Calculated properties

Calculations on SmEr9Bi2Pt2Sn7Ge2SiO42 [C2/m, #12] with r2SCAN meta-GGA (remark: 4f moments left out) yield a net spin moment of 0.00 μB/atom.
Calculations on Ca3V2O8 [P21/c, #14] with DFT (PBEsol) yield a shear modulus μ of 18 GPa and a Young's modulus of 48 GPa.
With r²SCAN+U, we obtain for Lu4GeMo3O14 [R3, #146] a volumetric mass density of 8.21 g/cm³ and an energy above the convex hull of competing phases of 4 meV per atom.
Calculations on SnGe4Si5 [I-4, #82] (temperature: 300) with r2SCAN meta-GGA yield a highest principal lattice thermal conductivity (LTC) at 300 K from an r2SCAN phonon BTE calculation of 33.12 W/(m·K), a r2SCAN-BTE orientationally averaged lattice thermal conductivity at 300 K in the isotopically pure limit of 36.03 W/(m·K), a four-phonon contribution to the total scattering rate of heat-carrying phonons at 300 K (BTE, r2SCAN) of 6.0 %, a κ-weighted median phonon MFP (r2SCAN, BTE, 300 K) of 844.4 nm, a r2SCAN-BTE κ_l ∥ a at 300 K of 33.12 W/(m·K) and a r2SCAN lattice thermal conductivity κ_L in the b direction at 300 K from the phonon Boltzmann equation of 33.12 W/(m·K).
Calculations on SrMgO2 [Pnma, #62] with r2SCAN meta-GGA yield a r2SCAN-BTE κ_l ∥ a at 300 K of 6.82 W/(m·K), a r2SCAN lattice thermal conductivity κ_L in the b direction at 300 K from the phonon Boltzmann equation of 9.31 W/(m·K), a r2SCAN BTE lattice thermal conductivity along c at 300 K of 4.66 W/(m·K), a κ-weighted median phonon MFP (r2SCAN, BTE, 300 K) of 22.6 nm, a r2SCAN-BTE orientationally averaged lattice thermal conductivity at 300 K in the isotopically pure limit of 6.99 W/(m·K) and a four-phonon contribution to the total scattering rate of heat-carrying phonons at 300 K (BTE, r2SCAN) of 4.7 %.
With r2SCAN meta-GGA, we obtain for TaPtGa [P63/mmc, #194] a formation energy per atom of -0.56 eV/atom.
Calculations on Ge9O3N10 [P63/m, #176] with r2SCAN meta-GGA yield a volume per atom of 15.4 A^3/atom.
With r2SCAN meta-GGA, we obtain for Cs2AuPO4 [C2/m] a volumetric mass density of 5.13 g/cm³, an energy above the convex hull of competing phases of 6 meV per atom and an atomisation energy per atom of 4.41 eV/atom.
With r²SCAN+DMFT at 600 K with no U on the anions, paramagnetic, from the conductivity under 0.5 eV, we obtain for YTi3O6 [Ia-3, #206] (double counting: following, bands: r2scan, kelvin: 600, wavelength: 633) (remark: as a metal, which may be false) an effective plasma frequency ω_p from the DMFT optical spectral weight below 0.5 eV of 2.05 eV.
Calculations on Ba6HgMn4O15 [R32, #155] with r²SCAN+U yield a net spin moment of 0.00 μB/atom.
With r²SCAN+rVV10, we obtain for CaGaSiAs3 [Cc] a shear modulus μ of 22 GPa and a Young's modulus of 58 GPa.
Calculations on CuBe4 [I-4] with r2SCAN meta-GGA yield a shear modulus μ of 154 GPa and a Young's modulus of 336 GPa.
Calculations on the (12-33) surface of Sr3Mg6Sn2Si3 [P63/m] with r2SCAN meta-GGA (remark: may be polar) yield a surface formation energy of 0.80 J/m^2.
Experiment gives LaRh3B2 (P6/mmm) an electron–phonon coupling constant of 0.43 (hexagonal kagome-layered structure, by McMillan's formula, heat capacity with McMillan formula). Calculations on LaRh3B2 [P6/mmm, #191] with linear response in PBEsol yield an electron-phonon coupling constant λ of 0.72.
Calculations on NaSmCoTaO6 [Pmn21, #31] with r2SCAN meta-GGA yield a volumetric mass density of 7.61 g/cm³ and an energy above the convex hull of competing phases of 49 meV per atom.
Calculations on Gd7Mo7O30 [R-3, #148] with r²SCAN+U yield a formation energy per atom of -2.77 eV/atom.
With r2SCAN meta-GGA, we obtain for Ti8CN7 [Fm-3m, #225] a volume per atom of 9.6 A^3/atom.
Experiment gives MgSiO3 (enstatite, Pbca) a band gap of 8.8 eV (300 K, normal-incidence specular reflectance). With HISS, we obtain for akimotoite (MgSiO3) [R-3] a calculated bandgap energy E_g from HISS of 9.45 eV and a calculated smallest vertical gap relative to the band gap E_g, both from HISS of 0.10 eV.
Calculations on Ba2AlNbO6 [Fm-3m, #225] with HSE06 hybrid DFT yield a calculated smallest valence-to-conduction band separation at the same k-point of 4.49 eV.
Calculations on NaCuIn2Te4 [I-4, #82] (temperature: 300) with r2SCAN meta-GGA yield a highest principal lattice thermal conductivity (LTC) at 300 K from an r2SCAN phonon BTE calculation of 1.69 W/(m·K), a r2SCAN-BTE orientationally averaged lattice thermal conductivity at 300 K in the isotopically pure limit of 1.64 W/(m·K), a four-phonon contribution to the total scattering rate of heat-carrying phonons at 300 K (BTE, r2SCAN) of 22.6 %, a κ-weighted median phonon MFP (r2SCAN, BTE, 300 K) of 33.1 nm, a r2SCAN-BTE κ_l ∥ a at 300 K of 1.69 W/(m·K) and a r2SCAN lattice thermal conductivity κ_L in the b direction at 300 K from the phonon Boltzmann equation of 1.69 W/(m·K).
With r²SCAN+U, we obtain for the (10-12) surface of Ni2Cr2Ge2O9 [P-3c1] a surface formation energy of 1.79 J/m^2.
With strained cells' levels (r²SCAN, without spin-orbit coupling), we obtain for HgZn2S3 [Fdd2, #43] a deformation potential Ξ of the conduction band of 5.3 eV.
Calculations on LiLuF4 [P21/c, #14] with r2SCAN meta-GGA yield a volume per atom of 11.3 A^3/atom.
Experiment gives Li2O2 (hexagonal, P63/mmc) a density of 2.31 g/cm³ (298 K). Calculations on Li2O2 [P-62m, #189] with r2SCAN meta-GGA yield a volumetric mass density of 2.36 g/cm³, an energy above the convex hull of competing phases of 14 meV per atom and an atomisation energy per atom of 3.71 eV/atom.
Calculations on LiSc3As2TeS [R3m] with r2SCAN meta-GGA yield a formation energy per atom of -1.62 eV/atom.
Measurements on WIr3 (P63/mmc) find a volume of 14.35 Å³/atom (diffraction). Calculations on D019 WIr3 [P63/mmc] with r2SCAN meta-GGA yield a volume per atom of 14.4 A^3/atom.
Calculations on In5GaSn [Pbcm, #57] with r2SCAN meta-GGA yield a principal plasma energy ratio ħω_p,mid/ħω_p,max of 0.85, a solar absorptance of a flat surface of 12 %, a light transmittance τ_v of a layer of thickness 10 nm under daylight illumination of 13 %, a localised surface plasmon Q factor (−ε_1/ε_2) for 633 nm light of 1.94, a spectral reflectance at 633 nm of 87 % and a 633 nm reflectivity contrast between light polarizations of 2 points.
With a fit to the RPA's screening (on r²SCAN's bands), we obtain for columbite-type SnO2 a range-separation parameter of 1.45 Å⁻¹.
Calculations on MgP4Te [Pmn21] with r²SCAN+rVV10 yield a formation energy per atom of -0.28 eV/atom.
Experimentally, Ir (Fm-3m) has a work function of 5.67 eV (one particular crystal face). Calculations on the (331) surface of fcc Ir [Fm-3m] with r2SCAN meta-GGA yield a vacuum work function of 5.08 eV.
Calculations on Sc2NSe [P63/mmc, #194] with r2SCAN meta-GGA yield a formation energy per atom of -1.93 eV/atom.
Calculations on chalcopyrite MgSiAs2 [I-42d] with G₀W₀@r²SCAN (with r²SCAN's spin-orbit coupling added) yield a calculated minimum direct band gap (G0W0+SOC) of 2.08 eV and a calculated ΔE_g (direct minus fundamental, SOC-corrected G0W0) of 0.00 eV.